First-principles data

## NbMo4Pt2Ru (P-4m2)
GGA-PBEsol results
lowest ω_opt(Γ) (< 0 if imaginary): 52.18 cm⁻¹

## Hf1 Pt1 S3 Se3 Sn1 (No. 1)
vdW-DF-cx results
remark: doubtful: it includes the strain energy of another functional's geometry
E_form: -0.7 eV atom⁻¹

## Mo3 S2 Se1 Te3 (No. 8)
PET-OMAD-S+D3(BJ) (machine-learned potential) results
bulk elastic modulus: 73 GPa

## barium thiosilicate (No. 40), cell parameters taken from Sr₂SiS₄
r²SCAN results
lowest ω_opt(Γ) (< 0 if imaginary): 40.74 cm⁻¹

## B2 C2 Nb3 Ta1 (No. 8)
N12 results
density of states within about 0.4 eV of the Fermi energy: 0.376 states/eV per atom

## Al1 As4 Ga3 (No. 160)
PET-OMAD-S+D3(BJ) (machine-learned potential) results
remark: without LO-TO splitting
top zone-centre optical mode: 373 cm⁻¹

## Hg3 Mg1 S5 Zn1 (No. 160)
GGA-PBEsol results
CBM effective mass: 0.06 m_e

## orthorhombic tridymite (SiO2) (C2221), +0.5% biaxial strain in the (001) plane
r²SCAN results
remark: without LO-TO splitting
top zone-centre optical mode: 1259 cm⁻¹
experiment: unstrained SiO2 (rutile (stishovite), P42/mnm): highest zone-centre phonon 967 cm⁻¹ (Raman scattering)

## Au1 Li1 O4 Sr2 (No. 123)
GGA-PBEsol results
CBM effective mass: 1.06 m_e

## Ag2 Al2 S1 Se3 (No. 5), uniaxial [100] strain of +1.2%
GGA-PBEsol results
lowest ω_opt(Γ) (< 0 if imaginary): 24.84 cm⁻¹

## B1 Se1 Ti1 Zr1 (No. 160)
GGA-PBEsol results
E_form: -1.0 eV atom⁻¹

## Cu3 Mg2 Sb1 (No. 164)
GGA-PBEsol results
ħω_p (directional average): 6.045 eV
Drude plasma frequency for light polarized in the basal plane: 5.814 eV
ω_p ∥ c: 6.481 eV
direction-averaged resistivity scaling figure of merit (ρ_0λ): 11.92 10⁻¹⁶ Ω m²
basal-plane ρλ: 12.49 10⁻¹⁶ Ω m²
ρλ product along [001]: 10.93 10⁻¹⁶ Ω m²

## Mn2Ge3S2Se3 (R3m), at 0.5 GPa
mTASK results
maximum spin magnetic moment on a single atom: 4.599 μ_B

## Cu2 Ni1 S3 Si1 Te1 (No. 8)
PBEsol+SOC results
maximum spin magnetic moment on a single atom: 0.780 μ_B
magnitude of the largest atomic orbital magnetic moment: 0.083 μ_B

## Au2 Mg1 O4 Si1 (No. 12)
HSE results
calculated direct band gap: 1.615 eV

## Na2 Rb2 Se1 Te1 (No. 99)
LAK results
remark: doubtful
directionally averaged hole effective mass (harmonic mean): 1.195 m_e

## Mn1 Rb2 S4 Sn1 (No. 121)
N12 results
net magnetic moment μ: 0.0 Bohr magnetons per atom

## InGa3N2As2 (P3m1)
PET-OMat-S (machine-learned potential) results
bulk elastic modulus: 73 GPa

## Ni2 Pt1 Ru3 (No. 156)
PET-OMat-S (machine-learned potential) results
lowest ω_opt(Γ) (< 0 if imaginary): 60.01 cm⁻¹

## Ag3 Ba1 Y2 (No. 123)
HSE results
E_form: -0.3 eV atom⁻¹

## Hf1 Nb1 Pd1 (No. 129)
PET-OMat-S (machine-learned potential) results
bulk elastic modulus: 134 GPa

## Mg2 S1 Te1 (No. 160)
HSE results
calculated band gap: 2.3 eV

## CsLiZnO2 (P3m1)
GGA-PBEsol results
low-frequency dielectric constant: 13

## K2PdH6 (Fm-3m)
LDA results
CBM effective mass: 0.55 m_e

## Cd2Zn3S3Te2 (R3m)
GGA-PBEsol results
bulk elastic modulus: 56 GPa

## hexagonal gallium(III) sulfide, +1% isotropic strain within the (0001) plane
r²SCAN results
low-frequency dielectric constant: 9
experiment: unstrained Ga2S3 (γ, F-43m): static permittivity 7.5 (298 K, infrared reflectivity)

## Al1 Bi1 In1 Sb1 (No. 25)
r²SCAN results
lowest ω_opt(Γ) (< 0 if imaginary): 42.47 cm⁻¹

## Mg1 Na1 P1 (No. 166)
GGA-PBEsol results
average volume per atom: 21 Å³/atom

## NiSnSeS2 (C2/m)
HSE results
calculated direct band gap: 2.073 eV

## Nb3WAl2 (P4/mmm)
r2SCAN-L results
density of states within about 0.4 eV of the Fermi energy: 0.739 states/eV per atom

## Ca1 Li2 Se2 (No. 164)
DD-PBE0 results
calculated band gap: 4.3 eV

## 1T-HfS2 (P-3m1), +3% uniaxial strain along [1-100], other dimensions held
r2SCAN+D3(BJ) results
calculated band gap: 1.4 eV
experiment: HfS2 (P-3m1): band gap 1.96 eV (n-type)